Calculated properties

[hybrid DFT (HSE06)] LaBi₂O₄I (P4/mmm): calculated E_g^dir = 2.54 eV
[r2SCAN+U] Li₂CoO₂F (P3̄m1): calculated E_g^dir = 3.15 eV
[DFT (r2SCAN)] BaPbP₂S₆ (Pc): calculated E_g^dir = 2.81 eV
[HSE06+D3] BaCdSb₂ (Imm2): calculated E_g^dir = 0.58 eV, density = 6.82 g/cm³, ΔE vs. competing phases = -31 meV/atom; vs lab value: BaCdSb2 (SrZnBi2 type, I4/mmm): density 6.56 g/cm³ (single crystal, X-ray density, X-ray diffraction)
[hybrid DFT (HSE06)] Ti(SeO₃)₂ (P2₁/c): calculated E_g^dir = 4.03 eV
[hybrid DFT (HSE06)] Pb₂OF₂ (P4₂/nmc): calculated E_g^dir = 4.09 eV
[hybrid DFT (HSE06)] NO₂Cl (P2₁): calculated E_g^dir = 4.77 eV
[r2SCAN+rVV10] Sr3As12P2 (P21/c): calculated E_g^dir = 1.46 eV
[hybrid DFT (HSE06)] LaF3 (P-3c1): calculated E_g^dir = 9.78 eV; vs lab value: band gap 11.2 eV (at an unstated temperature)
[hybrid DFT (HSE06)] CsSn2Cl5 (I4/mcm): calculated E_g^dir = 3.93 eV
[hybrid DFT (HSE06)] CuAlGeSe₄ (I4̄): calculated E_g^dir = 2.13 eV
[hybrid DFT (HSE06)] 2H epsilon-GaSe: calculated E_g^dir = 1.60 eV; vs lab value: smallest direct gap 2.13 eV (ε, single crystal, 4.2 K, magneto-optical absorption)
[hybrid DFT (HSE06)] Na₂NiSe₂ (Cmc2₁): calculated E_g^dir = 2.46 eV
[r2SCAN+rVV10] KMgAlF6 (Imma): calculated E_g^dir = 7.54 eV
[hybrid DFT (HSE06)] Ba₂FeNbO₆ (P4/mmm): calculated E_g^dir = 2.07 eV
[hybrid DFT (HSE06)] BaCu₄Te₃ (Cmcm): calculated E_g^dir = 0.94 eV